How well do first-principles methods describe hexagonal Ba3YIr2O9?

### Volume
| source | value | notes |
|---|---|---|
| r2SCAN | 14.54 Å³/atom | calculated |
| measured | 14.62 Å³/atom | diffraction |